Calculated properties

We ran HSE06 on Cu<sub>2</sub>Ti<sub>3</sub>Nb<sub>2</sub>O<sub>12</sub> (space group C2) and found that its average volume per atom is 13 Å^3/atom.
When the (110) surface of TlBaLaSc<sub>2</sub>Se<sub>2</sub>S<sub>4</sub> (space group Cc) is calculated with r2SCAN, the surface energy per unit area is 0.5 J m⁻².
We ran r2SCAN on LiTl<sub>2</sub>GaF<sub>6</sub> (space group Fm-3m) and found that its E<sub>form</sub> is -2.6 eV/atom.
When BiCuSe<sub>2</sub> (space group Pnma) (temperature: 600, bands: hse06, carriers: electrons, doping: 19) is calculated with strained cells' stresses (r2SCAN+rVV10), the longitudinal elastic modulus (AMSET input) is 79 GPa.
We ran r2SCAN on alpha-B<sub>2</sub>O<sub>3</sub> (space group P3<sub>1</sub>21) and found that its average volume per atom is 9 Å^3/atom. Measurements on it find a volume of 9.05 Å³/atom (diffraction).
We ran r2SCAN on Zr<sub>3</sub>GeO<sub>8</sub> (space group I-42m) and found that its average volume per atom is 11 Å^3/atom. As measured, it has a volume of 10.91 Å³/atom (diffraction).
We ran r2SCAN+rVV10 on the (100) surface of MgCN<sub>2</sub> (space group I-42d) (remark: may be polar) and found that its surface energy per unit area is 3.5 J m⁻².
When AgCuB2Se4 (space group P2221) is calculated with Boltzmann equation in r2SCAN, the coherence fraction κ<sub>C</sub>/(κ<sub>P</sub> + κ<sub>C</sub>) at 300 K from r2SCAN BTE calculations is 38.67 %, the ratio of κ<sub>L</sub> in the most conductive direction to that in the least conductive at 300 K (Boltzmann transport, r²SCAN) is 1.13, the minimum over directions of the lattice thermal conductivity κ<sub>l</sub> at 300 K from r2SCAN Boltzmann transport is 0.90 W/m-K, the mean relative spectral width of the phonon modes at 300 K from Boltzmann transport theory at the r²SCAN level is 2.87 % and the orientation-averaged phonon thermal conductivity at 300 K from r²SCAN Boltzmann transport calculations is 0.95 W/m-K.
We ran r2SCAN+rVV10 on CsBaBi<sub>2</sub>O<sub>6</sub> (space group Fm-3m) and found that its minimum plasma energy over polarizations is 3.86 eV, its ratio of the two largest principal plasma energies (smaller/larger) is 1, its solar-weighted absorptance of a planar surface is 62 %, its visible light transmission (VLT) at 200 nm film thickness is 13 %, its quasi-static Q<sub>LSPR</sub> (−ε<sub>1</sub>/ε<sub>2</sub>) at 555 nm is 0.00 and its reflectance at 555 nm is 9 %.
When CaWN<sub>2</sub> (space group I-42d) is calculated with r2SCAN, the average volume per atom is 14 Å^3/atom.
We ran phonons at Γ and the response to a field (r2SCAN) on Ag2Sn2Ge3P6 (space group I-42m) (temperature: 300, bands: hse06, carriers: holes, doping: 19) and found that its DC dielectric constant specified in the AMSET settings is 17.5 and its effective polar optical phonon energy is 25 meV.
When Rb3Cu5O4 (space group P21/c) is calculated with r2SCAN+U, the E<sub>form</sub> is -1.0 eV/atom.